DFT results

At the hybrid DFT (HSE06) level, β-VTeO4 shows a calculated direct band gap of 3.54 eV.

At the hybrid DFT (HSE06) level, Rb2CoPd2S4 (Fmmm) shows a cell volume per atom of 24.7 A^3/atom.

According to DFT (r2SCAN), Ba2ZnO3 (Pnma) has a formation enthalpy of -2.43 eV per atom.

At the DFT (r2SCAN) level, rock-salt CaO (Fm-3m) shows a ρ_calc of 3.38 g/cc, an E_compound − E_competing phases of -965 meV atom⁻¹ and a cohesive energy Ec of 5.68 eV per atom. Measurements on it find a density of 3.345 g/cm³ (298 K) and a cohesive energy of 5.5045 eV per atom (cubic, 0 K).

According to DFT (r2SCAN), AlTiTaO6 (P4_2nm) has a ρ_calc of 6.30 g/cc, an E_compound − E_competing phases of 25 meV atom⁻¹ and a cohesive energy Ec of 6.90 eV per atom.

At the DFT (r2SCAN) level, Ti6Ga2N (P-3m1) shows an elastic shear modulus of 71 GPa and a Young's modulus (Y) of 182 GPa.

According to DFT (r2SCAN), Ti2N (P-31m) has a bulk modulus K of 212 GPa.

At the DFT (r2SCAN) level, the Au5Tl(11-22) surface (P6/mmm) (remark: perhaps lowered by a distortion) shows a surface energy of 0.70 J/m2.

At the r2SCAN+U level, Ba4Ti11O26 (P1) shows an elastic shear modulus of 63 GPa and a Young's modulus (Y) of 161 GPa.

According to HSE06 with spin-orbit coupling, ZB InAs has an offset of the lowest direct bandgap above the fundamental bandgap (HSE06 hybrid functional with spin–orbit interaction) of 0.00 eV and an Eg(HSE06) − Eg(HSE06+SOC) of 0.13 eV.

According to hybrid DFT (HSE06), Li2CdGeS4 (I-4) has a calculated direct band gap of 3.78 eV and a calculated energy gap including spin-orbit interaction of 3.75 eV. In experiments on Li2CdGeS4 (Pmn21), the band gap is 3.15 eV and the band gap is 3.15 eV.

According to DFT (r2SCAN), Co4Pt (I4/m) has a formation enthalpy of -0.04 eV per atom.

According to r2SCAN+rVV10, NbRh (P4/mmm) has a formation enthalpy of -0.45 eV per atom.

According to DFT (r2SCAN), Au2RhIn (P4/mmm) has a cell volume per atom of 17.2 A^3/atom.

According to HSEsol, Ga2SiTe (I-42d) has a calculated direct band gap of 1.46 eV, a ρ_calc of 4.86 g/cc and an E_compound − E_competing phases of 29 meV atom⁻¹.

At the r2SCAN+U+rVV10 level, crednerite CuMnO2 shows a ρ_calc of 5.46 g/cc and an E_compound − E_competing phases of -27 meV atom⁻¹. In the lab, it shows a density of 5.3 g/cm³ (crednerite).

At the DFT (r2SCAN) level, VCo5 (Cmmm) shows a magnetic moment per atom of 1.07 Bohr magnetons per atom.

At the hybrid DFT (HSE06) level, Fe(C4H8O2)Cl2·2H2O (P2_1/c) shows a calculated energy gap of 4.10 eV.

According to r2SCAN+U+rVV10, Ba2Cu2O5 (Pna2_1) has a magnetic moment per atom of 0.00 Bohr magnetons per atom.

At the DFT (r2SCAN) level, LaV3O9 (P21/m) shows a formation enthalpy of -2.85 eV per atom.

At the the RPA on formation and cohesion (on r2SCAN's orbitals) level, YPd4Au3 (Pmma) shows a cohesive energy E_coh from ACFDT-RPA of 4.06 eV per atom and a ΔEf^RPA of -0.51 eV per atom.

According to DFT (r2SCAN), the delafossite CuScO2(01-12) surface (R-3m) has an ionization potential of 4.75 eV.

At the r2SCAN+DMFT at 600 K with a fixed double counting, paramagnetic level, Ti2Cr3Pt3 (Pmmm) (double counting: fixed, bands: r2scan, kelvin: 600) shows a calculated paramagnetic-phase band gap from dynamical mean-field theory of 0.0 eV, a long-time local moment from DMFT of 2.65 Bohr magnetons and an instantaneous on-site magnetic moment m_inst (DMFT) of 3.147 Bohr magnetons.

At the DFT (r2SCAN) level, MgZn7O8 (Cm) shows a formation enthalpy of -1.79 eV per atom.